DFT results

r2SCAN+rVV10 predicts that BaSrMgSe$_3$ in Pnma has an atomic volume of 29.1 Å3/atom.
r2SCAN+rVV10 predicts that K$_2$MgGeSe$_4$ in I$\bar{4}$2m has an atomic volume of 26.4 Å3/atom.
r²SCAN predicts that TiTaFeRu in F$\bar{4}$3m has an atomic volume of 14.6 Å3/atom.
r²SCAN predicts that Fe$_6$Ni$_5$Pd in Cmmm has an atomic volume of 11.6 Å3/atom.
r2SCAN+U predicts that Tl$_2$SrUBr$_8$ in P$\bar{1}$ has an atomic volume of 39.3 Å3/atom.
r²SCAN predicts that K$_2$Pt(CN)$_4$I$_2$ in P2$_1$/c has an atomic volume of 22.1 Å3/atom. When it is measured, the volume is 21.68 Å³/atom (diffraction).
r²SCAN gives Ca$_3$Al$_2$Sn$_4$ in C2/m an atomic volume of 27.1 Å3/atom.
r²SCAN predicts that Mn2Pd9Ag in P4/mmm has an atomic volume of 15.1 Å3/atom.
r2SCAN+U predicts that UTiF$_6$ in Immm has an atomic volume of 19.9 Å3/atom.
r2SCAN+U gives Mn2P3O10 in P-1 an atomic volume of 15.3 Å3/atom.
r²SCAN gives Sc$_3$Au$_2$In$_3$ in P$\bar{6}$2m an atomic volume of 21.1 Å3/atom.
r²SCAN predicts that CaFeNiGe2 in I-4m2 has an atomic volume of 16.9 Å3/atom.